Calculated properties

GGA-PBEsol gives Y6ScInN8 (R-3m) a mean atomic volume of 13.7 Å3/atom.
GGA-PBE gives LiCuAl2 (P-3m1) a mean atomic volume of 19.4 Å3/atom.
rigid-ion Morse (force field) gives TiSiO4 (F-43m) a mean atomic volume of 20.0 Å3/atom.
GFN1-xTB (tight binding) gives Ge4SnC3 (P3m1) (+0.5% biaxial strain in the (0001) plane) a mean atomic volume of 16.1 Å3/atom.
DFT-LDA gives ordered MgS0.5Se0.5 (P-4m2) (+2.4% equibiaxial strain in (001)) a mean atomic volume of 23.7 Å3/atom.
In experiments on YAlO3 (P63/mmc) at ambient pressure, the volume is 12.34 Å³/atom (diffraction). PET-OMAD-S (machine-learned potential) predicts that YAlO3 (R-3c) (at 2.5 GPa) has a mean atomic volume of 9.9 Å3/atom.
MACE-MPA-0 (machine-learned potential) gives AlLuO3 (P3m1) a mean atomic volume of 12.4 Å3/atom.
DFT-LDA gives HfNb5N6 (C2/m) (-3.6% uniaxial deformation along [100]) a mean atomic volume of 10.4 Å3/atom.
rev-vdW-DF2 predicts that ordered MoSe0.5Te1.5 (P3m1) has a mean atomic volume of 24.0 Å3/atom.
In the lab, unstrained HfO2 (P21/c) shows a volume of 11.53 Å³/atom (diffraction). DFT-LDA predicts that rutile HfO2 (P42/mnm) (-3% equibiaxial strain in (001)) has a mean atomic volume of 11.6 Å3/atom.
SevenNet-0 (machine-learned potential) gives Ca2ScVO6 (I4/m) a mean atomic volume of 11.8 Å3/atom.
In experiments on SiC (R3m), the volume is 10.33 Å³/atom (diffraction). r²SCAN predicts that SiC (C2/c) has a mean atomic volume of 10.3 Å3/atom.
GGA-PBEsol predicts that PtAu (R-3m) has a mean atomic volume of 16.1 Å3/atom.
In the lab, unstrained BiO2 (P21/m) shows a volume of 23.80 Å³/atom (298 K, diffraction). GGA-PBEsol gives BiO2 (P42/mnm) (+3.6% uniaxial deformation along [001]) a mean atomic volume of 15.5 Å3/atom.
GGA-PBEsol predicts that Cd2Hg2ZnTe5 (R3m) (+0.75% equibiaxial strain in (0001)) has a mean atomic volume of 34.2 Å3/atom.
PET-OMat-S (machine-learned potential) gives Ni3AgCu2In2 (Pmm2) a mean atomic volume of 14.3 Å3/atom.
GGA-PBE predicts that Li4CuF5 (R-3m) has a mean atomic volume of 9.0 Å3/atom.
In experiments on CoFe (Pm-3m), the volume is 11.66 Å³/atom (diffraction). EAM (force field) predicts that CoFe (Cmmm) has a mean atomic volume of 11.4 Å3/atom.
r²SCAN gives YSc2N3 (P-3m1) (+2% uniaxial deformation along [0001]) a mean atomic volume of 12.6 Å3/atom.
PET-OMat-S (machine-learned potential) gives Ir4Cd (R-3m) (+1.5% biaxial strain in the (0001) plane) a mean atomic volume of 15.7 Å3/atom.
CHGNet 0.3.0 (machine-learned potential) gives ordered Zr0.5Ti0.5N (R-3m) (+1% equibiaxial strain in (0001)) a mean atomic volume of 11.0 Å3/atom.
GGA-PBEsol gives ordered Hf0.5Zr0.5S2 (P-4m2) a mean atomic volume of 19.8 Å3/atom.
Experimentally, unstrained MgO (Fm-3m) has a volume of 9.34 Å³/atom (300 K, diffraction). rigid-ion Morse (force field) predicts that MgO (+2% equibiaxial strain in (001)) has a mean atomic volume of 9.8 Å3/atom.
GGA-PBEsol gives PdNiSn2 (Pmc21) (-1.5% uniaxial strain along [010]) a mean atomic volume of 17.6 Å3/atom.